Computed values

r²SCAN run on Ba3BiTe2O9 in P-3m1 finished: unscreened plasma energy of the conduction electrons = 2.65 eV, minimum unscreened plasma energy over polarizations = 2.45 eV, lowest plasmon excitation energy = 0.97 eV, interband absorption edge = 1.14 eV, width Δ(ħω) of the transparency band above the plasmon = 0.17 eV, absorptance averaged over the solar spectrum in the opaque limit = 76 %
r2SCAN+U run on Sr6Cr2RuO12 in P-1 finished: second-order elastic constant C11 = 245 GPa, second-order elastic constant C12 = 79.9 GPa, second-order elastic constant C13 = 82.0 GPa, second-order elastic constant C22 = 242 GPa, second-order elastic constant C23 = 86.8 GPa, second-order elastic constant C33 = 239 GPa
r2SCAN shifted to the HSE06 gap run on CsYP4O12 in P21/c finished: E_onset (direct absorption, α = 1/μm) = 8.09 eV, calculated absorption onset relative to the band gap = 0.43 eV, E_onset (direct absorption, α = 10/μm) = 8.45 eV, optical absorption coefficient for vertical transitions at a wavelength of 589 nm = 0.00 per μm, η_max of an ideal 0.5 μm thick solar cell (direct transitions only) = 0.0 %
r²SCAN run on MnRuRhSb in F-43m finished: electronic DOS at the Fermi energy = 0.36 per eV per atom
r²SCAN run on Ni4Cu3Ga2 in P-3m1 finished: ρλ figure of merit along the worst transport axis = 25.8 ×10⁻¹⁶ Ω m²
r²SCAN run on K3Ga2(PO4)3 in Pna21 finished: V/N = 15.6 Å^3/atom; vs experiment: volume 15.47 Å³/atom (293 K, diffraction)
r²SCAN run on LaSc2Zn in P4/mmm finished: second-order elastic constant C11 = 93.2 GPa, second-order elastic constant C12 = 22.9 GPa, second-order elastic constant C13 = 34.4 GPa, second-order elastic constant C33 = 81.4 GPa, second-order elastic constant C44 = 46.5 GPa, second-order elastic constant C66 = 42.7 GPa
r²SCAN run on IrPt2Ga8 in C2/m finished: mean imaginary dielectric constant ε₂ due to interband transitions at wavelengths of 800 to 2500 nm = 41